Calculated properties

Calculations on B1 BiY(001) (9.5 Å film) with DFT-PBE yield an electronic DOS in a window of about ±0.2 eV centered on the Fermi energy of 0.143 states/eV per atom.

Calculations on a (100) surface slab of WGeSi (about 8 Å thick, with Ta for the outermost Ge) with DFT-PBEsol yield an average nearest-neighbor distance of 2.589 angstrom, a geometric thickness (center to center of the outermost atoms) of 6.834 angstrom and a distance from a substituent to the closest unsubstituted atom of the slab of 2.642 angstrom.

With DFT-r2SCAN, we obtain for a (001) surface slab of AlCuCo2 (about 8 Å thick (on the ordered crystal's own axes), with Ti for the outermost Al) (remark: doubtful) a workfunction of 4.5 eV.

In experiments on bulk SnO2 (tetragonal, P42/mnm), the band gap is 3.6 eV. With PBE0@PBE, we obtain for SnO2(0001) (No. 152) (10.4 Å film) a calculated direct band gap of 4.076 eV.

With DFT-PBEsol, we obtain for a Sb dopant on a Zr site in ZrHfS4 (No. 11) (1 in 4) a substitution energy E_sub of 4.8 eV.

Calculations on neutral antisite Ga on the P sublattice (site 1 of 4) in Ga5In2P7 (No. 44) (28-atom cell) with DFT-r2SCAN yield a mean outward displacement of first-shell atoms from the defect site of 0.059 angstrom and a maximum atomic displacement in the host lattice of 0.127 angstrom.

With DFT-PBE, we obtain for Ga6PN5 (No. 157) a bulk modulus of 147 GPa.

With LAK, we obtain for TaTiO4 (No. 65) a magnetization M of 0.2 Bohr magnetons per atom.

When In2Si2O7 (C2/m) is measured, the volume is 11.89 Å³/atom (300 K, diffraction). Calculations on thortveitite-type In2Si2O7 with SevenNet-l3i5+D3(BJ) (machine-learned potential) yield a volume of 12 Å^3/atom.

Calculations on an In dopant on a Sn site in SnSi2 (No. 119) (1 in 10) with DFT-r2SCAN yield a substitution energy E_sub of 0.6 eV.

With DFT-PBEsol, we obtain for an Ag dopant on a Zn site in ZnMg3O4 (No. 221) (1 in 4) (remark: doubtful) a net spin magnetic moment per cell of 0.407 Bohr magnetons and a maximum local spin moment of 0.134 Bohr magnetons.

Calculations on zinc-blende HgSe(110) (17.4 Å film) with r²SCAN+rVV10 (remark: doubtful: it includes the strain energy of another functional's geometry) yield an E_surf of 0.3 J m-2.

With DFT-PBE, we obtain for Ga4Al3Zn (Cm) a mass density of 4.493 g cm⁻³, an average nearest-neighbor distance of 2.524 angstrom, a unit-cell parameter a of 12.12 angstrom, a lattice constant b of 4.292 angstrom, a lattice parameter c of 7.986 angstrom and an angle between the a and c axes of the conventional cell of 130.8 °.

Calculations on a 2D sheet of InSe with DFT-PBEsol yield an ionization potential (IP) of 5.3 eV.

Calculations on AuLaO2(11-20) (No. 166) (3.9 Å film) with PBEsol+D3 yield an ionization potential (IP) of 4.5 eV.

Calculations on CuPt-ordered GaInAs2(11-20) (8.4 Å film) with PBE+D3 yield an ionization potential (IP) of 5.0 eV.

Calculations on the (110) surface of Si2N2O (Cmc21) (18.9 Å film) with HSE06@PBE yield an ionization potential (IP) of 7.7 eV.

As measured, Pd (Fm-3m) has a work function of 5 eV (polycrystal, preferred literature value). With DFT-PBEsol, we obtain for the (001) surface of Pd (Fm-3m) (7.8 Å film) a workfunction of 5.2 eV.

Calculations on Ru2RbGe2(010) (No. 70) (10.6 Å film) with optB88-vdW yield a workfunction of 3.4 eV.

With DFT-PBEsol, we obtain for the (100) surface of HfZrO4 (Pmmn) (7.1 Å film) an average nearest-neighbor distance of 2.006 angstrom, a film thickness t from the outermost nuclear positions of 5.708 angstrom and a shortest nearest-neighbor distance of 1.979 angstrom.

In experiments on bulk Hf2SSe3 (alloy, P-3m1), the band gap is 1.35 eV (300 K, optical absorption edge). With HSE06@PBE, we obtain for a 2D sheet of Hf2SSe3 (No. 12) (3 layers) a calculated VBM–CBM gap of 1.3 eV.

Experiment gives InAgSe2 (chalcopyrite, I-42d) a band gap of 1.2 eV (298 K). Calculations on InAgSe2 (No. 129) with DFT-PBE yield a calculated VBM–CBM gap of 0.0 eV.

Calculations on a Co dopant on a Cu site in Zn2CuNi (No. 47) (under -2.4% of biaxial strain in the (010) plane ({001} on the underlying tetragonal axes), 25% Co) with DFT-PBEsol (remark: doubtful: the average over energy may be far from the value at the Fermi level itself, and can even change the other way) yield an electronic DOS in a window of about ±0.4 eV centered on the Fermi energy of 0.426 states/eV per atom.

Calculations on the (11-20) facet of millerite (NiS) (No. 160) (18.8 Å film) with SevenNet-l3i5 (machine-learned potential) yield an E_surf of 0.3 J m-2.

With MACE-MPA-0+D3(BJ) (machine-learned potential), we obtain for a sheet of BeCl2 (P-3m1) (4 layers) a cleaving energy of 0.2 J m-2.

Calculations on the (11-20) surface of IrAl3 (R-3m) (4.3 Å film) with DFT-PBEsol (remark: doubtful) yield an electronic DOS in a window of about ±0.2 eV centered on the Fermi energy of 0.679 states/eV per atom.

Calculations on CdZnTe2 (No. 123) with DFT-PBE (remark: doubtful: it includes the strain energy of another functional's geometry) yield a ΔE_mix vs. Fm-3m CdTe and Fm-3m ZnTe of 30.22 meV/atom.

Experiment gives TiZrO4 (alloy, Pbcn) a band gap of 3.65 eV (diffuse reflectance at room temperature). Calculations on TiZrO4 (No. 31) with DFT-HSE06 yield a calculated VBM–CBM gap of 5.0 eV.

Calculations on SnAuLu(110) (No. 216) (7.0 Å film) with DFT-PBE (remark: doubtful: it includes the strain energy of another functional's geometry) yield an E_surf of 1.3 J m-2.

Calculations on WHfO4(010) (No. 65) (7.0 Å film) with DFT-PBE yield an E_surf of 0.8 J m-2.

As measured, CaTe (Fm-3m) has an electron affinity of 3.53 eV (temperature dependence of conductivity and thermionic emission). With DFT-r2SCAN, we obtain for the (001) surface of rock-salt CaTe (Fm-3m) (18.9 Å film) an electron affinity of 2.9 eV.

With DFT-r2SCAN, we obtain for neutral antisite Al on the Ti sublattice in Al5CuNbTi (No. 123) (32-atom cell) an electronic DOS in a window of about ±0.4 eV centered on the Fermi energy of 0.487 states/eV per atom.